Task: estimate the r2SCAN result for Be2Pd3Sr (P6/mmm).
Answer: ΔE_f -0.60 eV per atom

Task: estimate the r2SCAN+rVV10 result for YBCl (Cmcm).
Answer: cell volume per atom 19.7 Å3/atom

Task: estimate the r2SCAN+D4 result for ZrCuLiI6 (P3).
Answer: calculated band gap 1.35 eV

Q: What does r2SCAN give for Sn2Ti2K2O7 (P-3m1)?
A: The magnetic moment is 0.00 Bohr magnetons per atom.

Q: What does r2SCAN give for Ti3MgON3 (P4/mmm)?
A: The crystal density is 4.93 g cm⁻³, the E_hull (compound itself excluded from the hull) is 57 meV/atom, the cohesive energy (E_coh) is 6.26 eV per atom and the DOS(E_F) is 0.30 per eV per atom.

Task: estimate the HSE06 result for Rb4CdBr6 (R-3c).
Answer: calculated minimum vertical gap between the valence and conduction bands 4.57 eV

Task: estimate the r2SCAN result for PtRb2H3Br3 (P31m).
Answer: magnetic moment 0.00 Bohr magnetons per atom

Q: What does HSE06 give for CuPmOSe (P4/nmm) (remark: 4f levels left out)?
A: The calculated minimum vertical gap between the valence and conduction bands is 2.64 eV.

Q: What does the Bethe-Salpeter equation (on r2SCAN's bands, from G0W0's gap) give for Cs2TiBr6 (Fm-3m) (gap: G0W0)?
A: The calculated excitation energy of the lowest bright exciton (using the G0W0 quasiparticle gap) is 2.70 eV.

Q: What does HSE06 give for AlMgLiSe3 (Cm)?
A: The magnetic moment is 0.00 Bohr magnetons per atom.

Q: What does r2SCAN give for ZrRuAs (P-62m)?
A: The cell volume per atom is 16.4 Å3/atom.

Q: What does r2SCAN+rVV10 give for GeAsSe (Amm2)?
A: The cell volume per atom is 26.0 Å3/atom.
Measurements on GeAsSe (Pnna) find a volume of 24.94 Å³/atom (diffraction).

Q: What does r2SCAN give for sodium azide (I-4m2)?
A: The ΔE_f is -0.06 eV per atom.
When NaN3 (R-3m) is measured, the formation enthalpy is 22 kJ/mol, or 0.057 eV/atom (298 K).

Task: estimate the HSE06 result for thulium sesquisulfide (P21/m) (remark: 4f levels left out).
Answer: calculated minimum vertical gap between the valence and conduction bands 1.98 eV

Q: What does evGW0 from r2SCAN give for KLiSO4 (P31c)?
A: The minimum direct band gap (evGW0) is 9.51 eV.

Task: estimate the r2SCAN result for C15 Al2Sc.
Answer: crystal density 3.05 g cm⁻³, E_hull (compound itself excluded from the hull) -53 meV/atom, cohesive energy (E_coh) 4.27 eV per atom and DOS(E_F) 0.57 per eV per atom
In the lab, it shows a density of 3.017 g/cm³ (X-ray density).

Q: What does r2SCAN+rVV10 give for cesium monouranate (I4/mmm)?
A: The crystal density is 6.65 g cm⁻³, the E_hull (compound itself excluded from the hull) is -110 meV/atom and the cohesive energy (E_coh) is 5.59 eV per atom.
Experiment gives it a density of 6.6 g/cm³ (tetragonal, 298 K).

Task: estimate the HSE06 result for strontium gallium tantalate (I4/m).
Answer: calculated minimum vertical gap between the valence and conduction bands 5.74 eV, crystal density 7.08 g cm⁻³ and E_hull (compound itself excluded from the hull) -15 meV/atom

Task: estimate the harmonic phonons in HSE06 (as a correction to r2SCAN's) result for NpBa2LiO6 (I4/m) (element: Np).
Answer: rms vibrational amplitude of neptunium along a single axis at 0 K with the HSE06 hybrid functional 0.0278 Å and rms vibrational amplitude of neptunium along a single axis at 298 K with the HSE06 hybrid functional 0.083 Å

Task: estimate the r2SCAN+rVV10 result for CuLa3SiSe7 (P63).
Answer: magnetic moment 0.00 Bohr magnetons per atom

Q: What does r2SCAN, for the best-conducting or the mean polarisation give for delta3-molybdenum mononitride (remark: above a zero of ε1 at 2.11 eV that is too damped to count)?
A: The lowest plasmon resonance energy (max-conductivity or avg. polarization) is 13.46 eV.

Q: What does r2SCAN give for Ti2Ge2SbTe (P4mm)?
A: The ρ(300 K) for 8 nm × 8 nm wire from r2SCAN is 52.2 uOhm cm.

Q: What does r2SCAN give for SnTiO4 (Cmmm)?
A: The electronic part of the relative permittivity (ε_el) is 5.30, the lowest zone-centre optical mode frequency is -100 cm⁻¹ and the highest zone-centre vibrational frequency including the LO shift is 784 cm⁻¹.

Q: What does HSE06 give for SnPbCl2 (R-3m)?
A: The calculated band gap is 0.00 eV.